PbFe₂HfO₆ [R3, #146] was studied in mBJ, where its maximum local spin moment equals 4.044 μB. Within PBEsol, CaFe2Si4O12 [C2] (remark: not the ground state; doubtful: differences from other cells or methods may come from unequal k-meshes, smearings or other settings) is found to have a maximum local spin moment of 3.823 μB. Li₂V₃O₄F₄ [Pm, #6] was studied in PBE+U, where its maximum local spin moment equals 1.900 μB. In experiments on unstrained MnNi3 (Pm-3m), the ordered moment is 3.5 μB (for Mn, neutron diffraction). Within PBE, MnNi3 [P4/mmm] (-1.6% uniaxial strain along [001]) is found to have a maximum local spin moment of 2.905 μB, an energy relative to the unstrained structure of 1.174 meV/atom and a uniaxial normal stress (compression negative) of -2.114 GPa. Within HSE06, tetragonal MoO₂ is found to have a maximum local spin moment of 1.172 μB. MnZnTe2 [Cm] (+1.5% biaxial strain in the (010) plane) was studied in rev-vdW-DF2+U, where its maximum local spin moment equals 4.537 μB. MnIrNiSn₇ [Fmm2, #42] was studied in PBE, where its maximum local spin moment equals 2.020 μB. Experimentally, unstrained NiWO4 (P2/c) has an ordered moment of 2.25 μB (single crystal, for Ni, single-crystal neutron diffraction). wolframite NiWO₄ (ε_[100] = +1.2%, uniaxial) was studied in BLYP, where its maximum local spin moment equals 1.556 μB. Within PBE, Hf₂V₃In₄ [P6₃/mcm, #193] is found to have a maximum local spin moment of 2.070 μB. BaSrMn₂O₅ [Pmc2₁, #26] (ferromagnetic (010) planes stacked antiferromagnetically) was studied in PBEsol, where its maximum local spin moment equals 3.733 μB. Within PBE, RuNiC [Fdd2, #43] is found to have a maximum local spin moment of 0.000 μB. Ge₂VAsS₅ [P3m1, #156] (lattice parameters set to Ge₂VSbS₅ values) was studied in rVV10, where its maximum local spin moment equals 1.797 μB. MnSbSe₂I [C2/m, #12] (ε_biax = +4.5% in the (001) plane, all other strains zero) was studied in PBE, where its maximum local spin moment equals 4.356 μB, its energy relative to the unstrained structure equals 23.56 meV/atom and its half-trace of the in-plane stress tensor (compression negative) equals 2.688 GPa. Ba3Mo2MnO9 [P63/mmc] was studied in r2SCAN, where its maximum local spin moment equals 4.480 μB. CaTi₂Ga₂ [P4/nmm, #129] (lattice parameters set to CaTi₂Pb₂ values) was studied in SCAN, where its maximum local spin moment equals 1.299 μB. Experimentally, Sr2Fe2OS2F2 (I4/mmm) has an ordered moment of 3.3 μB (for Fe, give or take 0.1, taking the structure to be a non-collinear two-k one, at 12 to 20 K, by neutron diffraction, on a powder). Within PBE, Sr₂Fe₂OS₂F₂ [I4/mmm, #139] (ferromagnetic (101) planes stacked antiferromagnetically) is found to have a maximum local spin moment of 3.007 μB and an energy relative to the ferromagnetically initialized state of 62.42 meV per Fe atom. Gd2Pd2Pb [P4/mbm] was studied in PBE+U, where its maximum local spin moment equals 6.950 μB. Within PBEsol, tavorite LiHFePO₅ (FM state) is found to have a maximum local spin moment of 3.862 μB. Fe2ReO6 [P42/mnm] was studied in PBE+U, where its maximum local spin moment equals 4.250 μB. Ba2NiGe2O7 [P21212] was studied in PBE+U, where its maximum local spin moment equals 1.800 μB. Cs₂FeGaS₄ [C2, #5] (-3% biaxial strain parallel to (001)) was studied in LDA, where its maximum local spin moment equals 3.278 μB, its energy relative to the unstrained structure equals 7.237 meV/atom and its half-trace of the in-plane stress tensor (compression negative) equals -1.426 GPa. GaVTe4 [P2/m] was studied in HSE06, where its maximum local spin moment equals 1.879 μB. CsMoMn₃O₉ [P-6c2, #188] was studied in PBE+U, where its maximum local spin moment equals 3.500 μB. Within mBJ, Fe₃GaO₆ [R3, #146] (+0.5% biaxial strain parallel to (0001)) is found to have a maximum local spin moment of 4.091 μB.